BaMgAg₂In₂ [P3̄m1, #164] by DFT-HSE06 -> formation energy -0.31 eV per atom
TaCo₂P₂ [P3̄m1, #164], chlorine atom occupying a phosphorus lattice site, 1 out of 12 by r2SCAN+SOC (remark: doubtful: it includes the strain energy of another functional's geometry) -> substitution energy 3.44 eV
Mg₃Al₂SiO₈ [Cm, #8] by SCAN+rVV10 (remark: doubtful: it includes the strain energy of another functional's geometry) -> formation energy -3.06 eV per atom
La₂Ru₂GeSi [P4mm, #99] by DFT-PBEsol -> density of states within about 0.4 eV of the Fermi level 0.696 states/eV per atom
ScInGaN₃ [C2, #5], neutral nitrogen monovacancy (site 3 of 3), relative to the pure elements, supercell of 36 atoms by SevenNet-0 (machine-learned potential) -> formation energy 2.30 eV
Sr₂ScRuO₆ [R3̄, #148], fluorine atom occupying an oxygen lattice site, 1 out of 18 by DFT-PBEsol (remark: not the ground state; doubtful: two programs disagree under PBEsol) -> density of states within about 0.4 eV of the Fermi level 0.248 states/eV per atom, spin polarisation near the Fermi level -39.01 %, net spin moment of the cell 7.996 μB
UIr2Si2 [P4/nmm], (100) surface, 6.1 Å film by DFT-PBEsol (remark: not the ground state) -> work function 4.34 eV
Mg₄IrCu₂, film with its surfaces parallel to the (0001) planes, thickness ≈ 14 Å, indices referred to the ordered cell, Cd substituted for the outermost Mg by DFT-PBEsol -> work function 4.07 eV
CaMg₆VO₈ [P4/mmm, #123], neutral magnesium monovacancy (site 1 of 3), 32 atoms per supercell by DFT-HSE06 (remark: doubtful) -> calculated widest gap near the Fermi level 2.869 eV
Ti₂CrN₃ [P3̄m1, #164], neutral chromium monovacancy, relative to the pure elements, supercell of 48 atoms by MACE-MPA-0 (machine-learned potential) -> formation energy 0.58 eV
KAs₄O₆Br [P6/mmm, #191], neutral arsenic monovacancy, 36 atoms per supercell by DFT-PBEsol (remark: doubtful: the cell isn't fully relaxed) -> net spin moment of the cell 1 μB, largest spin moment on one atom 0.276 μB
Y₄ZnAl₃ [P4/mmm, #123] by DFT-PBEsol -> formation energy -0.42 eV per atom
Nb5Te [C2/m], I substituting for Te, 1 in 4 by mBEEF (remark: doubtful: it includes the strain energy of another functional's geometry) -> substitution energy 2.08 eV
SrMgIrGe2 [I-4m2] by HISS -> density of states within about 0.4 eV of the Fermi level 0.435 states/eV per atom
Na2MnSnSe4 [I-4] by PBEsol+DMFT -> largest lasting moment of a d shell in the paramagnet 4.784 μB, largest instantaneous moment of a d shell 4.807 μB
In₂AlP₂As [Cm, #8] by DFT-r2SCAN -> lattice constant a 15.30 Å, lattice constant b 4.097 Å, lattice constant c 9.789 Å
KTlTe₂ [I4/mcm, #140], antimony atom occupying a tellurium lattice site, 1 out of 16 by DFT-PBEsol -> calculated gap between filled and empty levels 0.000 eV
Mg2C3 [Pnnm], (100) surface, 15.8 Å film by PBEsol+D3(BJ) (remark: doubtful: it includes the strain energy of another functional's geometry) -> surface energy 1.73 J/m²
β-SrHN (010), 9.7 Å thick layer by DFT-r2SCAN -> surface energy 0.85 J/m²
Ca₄AlSn₃ (101) [I4/mcm, #140], 5.3 Å thick layer by DFT-r2SCAN -> work function 2.89 eV
RhSn₂ (101) [I4/mcm, #140], 10.6 Å thick layer by HISS -> calculated band gap 0.00 eV [lab value: bulk RhSn2 (C16, I4/mcm): band gap 0 eV (a metal, no gap)]
CaAg₂SiS₄ [I222, #23] by mBJ -> mean electron effective mass 0.38 electron masses
Mn [I4̄3m, #217] by DFT-r2SCAN (remark: doubtful) -> density of states within about 0.4 eV of the Fermi level 0.838 states/eV per atom, spin polarisation near the Fermi level -6.40 %, largest spin moment on one atom 4.246 μB [lab value: ordered moment 0.6 μB (for Mn)]
TaIrSi [Pnma, #62], molybdenum atom occupying a tantalum lattice site, 1 out of 8 by DFT (LDA) (remark: doubtful: it includes the strain energy of another functional's geometry) -> substitution energy 0.93 eV